DFT results

We ran GAM on ordered Hg0.8Zn0.2Se0.4Te0.6 in No. 160 and found that its calculated VBM–CBM gap is 0.00 eV.

We ran r²SCAN0 on Li2InBS4 in I-4 and found that its calculated VBM–CBM gap is 5.10 eV.

We ran HSE06 on Ag5Mg3 in C2/m (on the lattice of Ag5Ga3) and found that its calculated VBM–CBM gap is 0.00 eV.

We ran DD-PBE0 on Si3CS8 in No. 5 and found that its calculated VBM–CBM gap is 3.77 eV.

When C12H4N2Te2 in P-1 is calculated with PBEsol+D3(BJ), the calculated VBM–CBM gap is 0.54 eV.

When TeSe3O in No. 1 (+1.5% (001) biaxial strain) is calculated with HSE06, the calculated VBM–CBM gap is 1.79 eV.

We ran GW (G₀W₀@r²SCAN) on Pb4CdS3Se2 in No. 139 (uniaxial strain ∥ [001]: -2.4%) and found that its calculated VBM–CBM gap is 0.94 eV.

When Al2In2NPAs2 in Amm2 is calculated with HSEsol, the calculated VBM–CBM gap is 0.49 eV.

We ran r²SCAN on Rb2WClI2Br3 in Fmm2 (-0.5% uniaxial strain along [100]) and found that its calculated VBM–CBM gap is 0.00 eV.

We ran HSE12s on MnCu2Zn in No. 123 and found that its calculated VBM–CBM gap is 0.00 eV.

We ran r²SCAN+D3(BJ) on C8H12Cl4N4O2V2 in No. 2 (at 0.5 GPa) and found that its calculated VBM–CBM gap is 2.14 eV.

We ran PBEsol on Li4H16Sb3PC4O12 in P1 (on the lattice of Li4H16As3PC4O12) and found that its calculated VBM–CBM gap is 3.63 eV.

As measured, unstrained MgBi2O6 (trirutile, P42/mnm) has a band gap of 1.61 eV. We ran rSCAN on MgBi2O6 in No. 136 (uniaxial strain ∥ [110]: -1.5%) (remark: doubtful: the gap is so narrow that the bands may be crossed or inverted) and found that its calculated VBM–CBM gap is 0.05 eV.

When H4MnO2F2 in No. 12 is calculated with HSE06, the calculated VBM–CBM gap is 4.73 eV.

When Ta4GaGeC2 in No. 187 is calculated with LAK, the calculated VBM–CBM gap is 0.00 eV.

When Be2SnPbAs4 in No. 82 (at 2 GPa) is calculated with HSE06, the calculated VBM–CBM gap is 0.56 eV.

We ran SOGGA11 on Mg4Pt2PdAu in R-3m and found that its calculated VBM–CBM gap is 0.00 eV.

When Ba3Be3As2PH3 in No. 146 is calculated with LC-ωPBE, the calculated VBM–CBM gap is 6.46 eV.

Experiment gives unstrained CuNbO3 (C2/m) a band gap of 1.89 eV (powder, diffuse reflectance). We ran PBE0 on CuNbO3 in No. 14 (+1.6% (100) biaxial strain) and found that its calculated VBM–CBM gap is 2.57 eV.

In the lab, unstrained Nb3B4 (Immm) shows a band gap of 0 eV (metallic, no gap). When Nb3B4 in Immm (+3.6% uniaxial strain along [100], other dimensions held) is calculated with PBEsol, the calculated VBM–CBM gap is 0.00 eV.

When Co8Ru in No. 139 is calculated with HSE06, the calculated VBM–CBM gap is 0.00 eV.

We ran HSE06 on LiCoN in No. 31 (+1.5% (010) biaxial strain) and found that its calculated VBM–CBM gap is 0.00 eV.

When Ag3BiO4 in No. 121 is calculated with M06-2X, the calculated VBM–CBM gap is 2.81 eV.

We ran rSCAN on Mg2Y3Sn in No. 164 (-1.2% (0001) biaxial strain) and found that its calculated VBM–CBM gap is 0.00 eV.